Computed values

1. α-Ta2C [P-3m1], (11-20) surface, 6.2 Å film: GGA-PBEsol work function φ 3.69 eV
2. WP2 [Cmc21], (010) surface, 16.8 Å film: GGA-PBE work function φ 4.92 eV
3. Fe-Ga compound Fe3Ga, (111) film, t ≈ 8 Å, outermost Fe atoms replaced with Ni: r2SCAN+rVV10 work function φ 4.81 eV
4. MoReS4 [C2/m], sheet, 2 layers: LDA work function φ 4.51 eV
5. BaMgSi (barium magnesium silicide) [P4/nmm], (100) facet, 6.9 Å slab: GGA-PBEsol work function φ 3.21 eV
6. tetragonal LaC2 [I4/mmm], (110) surface, 11.2 Å film: LDA work function φ 2.80 eV
7. L1₁-ordered CuPt, (11-20) facet, 8.2 Å slab: GGA-PBEsol work function φ 4.99 eV
8. TiMoN (titanium molybdenum nitride) [I4_1md], (110) facet, 4.4 Å slab: optB88-vdW work function φ 3.87 eV
9. Ni-Al compound NiAl3 [C2/m], (010) facet, 4.2 Å slab: GGA-PBEsol work function φ 4.50 eV
10. ZrTaIr2Si2 [Pmn21], (100) surface, 7.7 Å film: r²SCAN work function φ 4.62 eV
11. NiSi (nickel silicide), (100) film, around 8 Å in thickness: LDA work function φ 4.89 eV
12. PaC2 (protactinium carbide) [I4/mmm], (001) facet, 9.1 Å slab: r2SCAN+SOC work function φ 4.34 eV
13. bcc K, (111) facet, 12.2 Å slab: PBE+D2 (remark: doubtful: the k-mesh, or the interpolation on it, may be too coarse) work function φ 2.22 eV [observed: K (Im-3m): work function 2.3 eV]
14. B33 NiZr [Cmcm], (001) facet, 10.2 Å slab: GGA-PBE work function φ 3.86 eV
15. NaMoO2 (sodium molybdenum oxide) [R-3m], (11-20) facet, 4.2 Å slab: GGA-PBEsol work function φ 2.45 eV
16. NiRuGeSi [P2_1], (001) facet, 14.3 Å slab: GGA-PBE work function φ 4.65 eV